DFT results

Within PBEsol, ZnSiO3 (#161) is found to have a m_e* of 0.32 m₀.

The (10-11) surface of InPd6La2 (#164) (film 7.7 angstroms in thickness) was studied in PBEsol, where its E_surf equals 1.15 J m-2.

Within r²SCAN, the (010) surface of Ga3NAsSb (Imm2) (7.8 Å film) is found to have an E_surf of 0.36 J m-2.

Within SevenNet-0 (machine-learned potential), Zn2Hg2MgTe5 (#44) is found to have a Hill shear modulus of 11.02 GPa, a Young's modulus E in the Hill approximation of 30.04 GPa, a VRH Poisson's ratio of 0.363, a longitudinal acoustic velocity (polycrystalline average) of 2.933 km/s, a transverse elastic wave velocity in the polycrystal of 1.361 km/s and a Debye temperature from elastic wave velocities of 141.8 K.

The (100) surface of FeCo4 (I4/m) (9.4 Å film) was studied in PET-OMat-S (machine-learned potential), where its E_surf equals 2.44 J m-2.

Within PBEsol, the (110) surface of Pt5Fe4 (#139) (film 5.7 angstroms in thickness) is found to have a vacuum work function of 5.06 eV.

An Al atom occupying a Fe lattice site (AlFe) (next to 5 Co and 3 Fe) in Co3Fe5 (#166) (1 of 20 replaced) was studied in PBEsol+DMFT, where its largest long-lived d-shell local moment in the paramagnetic state equals 2.380 μ_B and its largest instantaneous d-shell magnetic moment equals 2.664 μ_B.

Within r²SCAN, PtNiTl4Br8 (#139) is found to have a m_e* of 0.98 m₀.

The (110) surface of Fe4Ir (I4/m) (13.7 Å film) was studied in PBEsol, where its E_surf equals 3.03 J m-2.

Within HSE06, a S atom occupying a P lattice site (SP) in In2Ni8P (#123) (1 of 4 replaced) is found to have a substitution energy of 0.82 eV.

Within HSE06, a neutral missing Mo atom (VMo) (next to 7 Mo and 7 Nb) in Mo4Nb3 (#160) (supercell of 28 atoms, under molybdenum-rich conditions) (remark: doubtful: it includes the strain energy of another functional's geometry) is found to have an energy of formation of 5.22 eV.

MgSrH4 (#36) was studied in HSE06, where its a equals 3.948 angstrom, its b equals 13.53 angstrom, its c equals 5.579 angstrom, its D_calc equals 2.584 g/cc, its avg. NN distance r_NN equals 2.002 angstrom and its shortest nearest-neighbor distance equals 1.886 angstrom. Measurements on it find a = 3.966, b = 13.685, c = 5.575 Å (295 K, neutron powder diffraction, on the paper's own axes).

A Hg atom occupying an In lattice site (HgIn) (site 1 of 3) in GaIn6Sb7 (#12) (1 of 18 replaced) was studied in LDA (remark: doubtful: it includes the strain energy of another functional's geometry), where its substitution energy equals 0.26 eV.

Within TASK, the (101) surface of TaNb2O6 (P42/mnm) (8.6 Å film) is found to have a vacuum work function of 3.88 eV.

Within LDA, the (110) surface of Heusler InCu2Y (#225) (film 4.6 angstroms in thickness) is found to have a vacuum work function of 3.07 eV.

Al5NAs4 (#8) was studied in r²SCAN, where its E_form equals -0.66 eV atom⁻¹.

Within r²SCAN, P substituting for S (next to 2 Cd and 2 Mg) in Mg3Cd3S2Te4 (P1) (1 in 6) is found to have a substitution energy of 2.56 eV.

Within SCAN, a neutral missing Pb atom (VPb) (site 3 of 4) in SnCd3Pb4Se8 (#6) (supercell size: 32 atoms, reference: pure elements) (remark: doubtful: it includes the strain energy of another functional's geometry) is found to have an energy of formation of 1.89 eV.

Within r²SCAN, the (010) surface of InCuAg4 (#38) (film 7.4 angstroms in thickness) is found to have a mean density of states in a window of roughly ±0.2 eV centred on E_F of 0.316 states/eV per atom.

Within r²SCAN+SOC, W3Nb (#71) is found to have a mean density of states in a window of roughly ±0.4 eV centred on E_F of 0.380 states/eV per atom.

Within HSE03, ZrTl2Se3 (#11) is found to have a calculated direct band gap of 0.990 eV.

Within GAM, a N atom occupying a S lattice site (NS) (site 3 of 3) in Sc8Se3S4 (#12) (1 of 8 replaced) (remark: doubtful: it includes the strain energy of another functional's geometry) is found to have a substitution energy of 0.70 eV.

Zr5Te4 (I4/m) was studied in mBEEF, where its mean density of states in a window of roughly ±0.4 eV centred on E_F equals 0.644 states/eV per atom.

An isolated sheet of AlSe (#186) (2-layer-thick film) was studied in rev-vdW-DF2, where its electron affinity χ equals 4.12 eV.